1. W3ReS8 [Pmm2], +1.2% uniaxial strain along [001]: r²SCAN+D3(BJ)-ATM volume per atom 18.3 Å³/atom
2. NbTi3Ge4 [Pmmm, orthorhombic]: DFT-PBEsol volume per atom 15.8 Å³/atom
3. ReO3-type WO3: DFT-PBEsol volume per atom 13.8 Å³/atom [measured: WO3 (P21/c): volume 13.22 Å³/atom (diffraction)]
4. BaMnSb2 [I4/mmm, tetragonal]: DFT-PBEsol volume per atom 28.8 Å³/atom [measured: volume 31.22 Å³/atom (diffraction)]
5. A-type La2O3, biaxial ε_∥ = -0.8%, (0001) plane: DFT-PBEsol volume per atom 15.8 Å³/atom [measured: unstrained La2O3 (Ia-3): volume 18.62 Å³/atom (diffraction)]
6. InAl2GaAs3Sb [Cm], Cm order with 54% unlike pairs: PET-MAD-S 1.6 (machine-learned potential) volume per atom 25.8 Å³/atom
7. GaAl3As4 [Cm]: PET-MAD-S 1.6 (machine-learned potential) volume per atom 22.9 Å³/atom
8. CuW3 [Fm-3m, cubic]: RPBE volume per atom 15.4 Å³/atom